DFT results

| crystal | space group | case | functional | remark | result | expt. |
|---|---|---|---|---|---|---|
| Cd2ZnSe3 | Imm2 | (132) face | DFT-r2SCAN | - | surface energy 0.4 J/m² | - |
| MgCd2Se2S | Cmc2_1 | - | the study of doping limits (r2SCAN+rVV10, against HSE06's band edges) | - | n-type doping limit below the conduction-band bottom -0.55 eV; p-type doping limit above the valence-band top 0.00 eV | - |
| spinel Mg2GeO4 | - | - | DFT-r2SCAN | - | density 4.39 g/cm³; energy above competing phases -18 meV/atom; cohesive energy 5.23 eV/atom | density 4.389 g/cm³ (spinel, single crystal, 298 K) |
| α-ZrW2O8 | - | - | DFT-r2SCAN | with most of the surface rearranged | elongation of the equilibrium shape 1; flatness of the equilibrium shape 1; share of the equilibrium shape on its main form of face 39 %; mean surface energy of the equilibrium shape 0.62 J/m²; formation energy of a 5 nm particle -2.569 eV per atom; sphericity of the equilibrium shape 0.95 | - |
| Fe13Si2 | P-1 | - | DFT-r2SCAN | - | shear modulus 75 GPa; Young's modulus 195 GPa | - |
| BeGeN2 | C222 | - | DFT-r2SCAN | - | net moment 0.0 μB per atom | - |
| TaFePt6 | P4/mmm | elements: metals | DFT-r2SCAN | - | energy of the cheapest swap of two unlike atoms -0.35 eV | - |
| In4SiSb2Te | I-42m | - | the study of doping limits (r2SCAN+rVV10, against HSE06's band edges) | - | n-type doping limit below the conduction-band bottom 0.05 eV; p-type doping limit above the valence-band top 0.60 eV | - |
| LaRh2Ga2 | P4/nmm | face: (0 0 1) | DFT-PBEsol | - | share of the equilibrium shape on {001} 3 % | - |
| TiMoGe | Pnma | (101) face | DFT-r2SCAN | - | work function 4.0 eV | - |
| MgB9N | R-3m | neutral Mg vacancy, Mg-rich | DFT-r2SCAN | - | defect formation energy 3.0 eV | - |
| Mg2Ir5SiB2 | P4/mbm | (110) surface, slab: large | RPBE | - | adsorption energy of CO by RPBE -1.10 eV | - |
| Sr3NiPtO6 | R-3c | (11-23) face | DFT-r2SCAN | perhaps lowered by a distortion | surface energy 1.2 J/m² | - |
| Ho6As5Br | C2/m | - | DFT-r2SCAN | 4f moments left out | net moment 0.0 μB per atom | - |
| K3AsSe3 | P213 | - | DFT-r2SCAN | - | volume 33 Å³ per atom | - |
| AsO2 | Pnma | - | r2SCAN+D4 | - | barrier to sliding 52.47 meV/Å²; barrier to sliding, at the harder gap if there are two 52.47 meV/Å² | - |
| Fe3Pd13 | Amm2 | - | DFT-r2SCAN | - | largest atomic moment 3.56 μB; magnetisation 0.72 T; size of the spin polarisation at Fermi level 61 %; lead of parallel spins over the best other order 57 meV per magnetic atom | - |
| Pb8Ge7VF48 | P-1 | - | DFT-r2SCAN | - | shear modulus 14 GPa; Young's modulus 33 GPa | - |
| CaRh6Si3As | P-6m2 | (0001) face, sites: 2 | RPA, on RPBE's structures | - | adsorption energy of CO in the RPA -2.16 eV | - |
| HfZrCN | R3m | - | r2SCAN+rVV10 | - | shear modulus 193 GPa; Young's modulus 464 GPa | - |
| ZrSi26C27 | F-43m | (311) face | DFT-r2SCAN | may be polar | surface energy 3.6 J/m² | - |
| MgNb2O6 | Pbcn | (010) surface | band alignment (HSE06, as a correction to r2SCAN) | about 0.7 eV less on a face of like energy | barrier for holes from cubic SiC by HSE06 1.94 eV | - |
| LiAlCl4 | P-42c | - | DFT-r2SCAN | - | bulk modulus 9 GPa | - |
| Ti2VO4 | C2/m | - | r2SCAN+U | - | energy of formation -2.8 eV per atom | - |
| MnFe3Si8 | P4/mmm | - | DFT-r2SCAN | - | bulk modulus 191 GPa | - |
| Lu2Te4O11 | C2/c | - | DFT-HSE06 | - | volume 14 Å³ per atom | volume 13.98 Å³/atom (293 K, diffraction) |
| V | Im-3m | - | DFT-r2SCAN | - | energy of formation 0.0 eV per atom | - |
| V3Te | Pm-3n | - | DFT-r2SCAN | - | bulk modulus 191 GPa | - |
| Zr7Ti(P2O7)8 | P-1 | - | PBE0 | - | energy of formation -2.8 eV per atom | - |
| Ca8La8Mn7Fe8ZrO48 | P1 | - | r2SCAN+U | - | energy of formation -2.8 eV per atom | - |
| WSe2 | P6_3/mmc | - | an optimally tuned hybrid (PBE-based) | - | tuned share of exact exchange at short range 5.9 %; spread of the Wannier function that it's tuned on 4.30 Å² | - |
| murdochite-type Mg6MnO8 | - | - | DFT-HSE06 | - | largest atomic moment 2.64 μB; magnetisation 0.00 T; lead of parallel spins over the best other order -2 meV per magnetic atom | - |